How well do first-principles methods describe LiRhF6 (R-3)?

Lattice constant a. Calculations give 5.195 Å with PBE and 4.894 Å with r²SCAN. In the lab it is 5.02 Å (299 K, synchrotron powder XRD) and 5.02 Å (diffraction).

Volume. Calculations give 11.65 Å³/atom with r2SCAN+D3(BJ)-ATM, 13.66 Å³/atom with SevenNet-l3i5 (machine-learned potential), 11.99 Å³/atom with r²SCAN, 13.26 Å³/atom with PBE and 13.64 Å³/atom with MACE-MPA-0 (machine-learned potential). Measurements give 12.33 Å³/atom (diffraction).

Lattice constant c. Calculations give 13.61 Å with PBE and 13.47 Å with r²SCAN. Measurements give 13.559 Å (diffraction).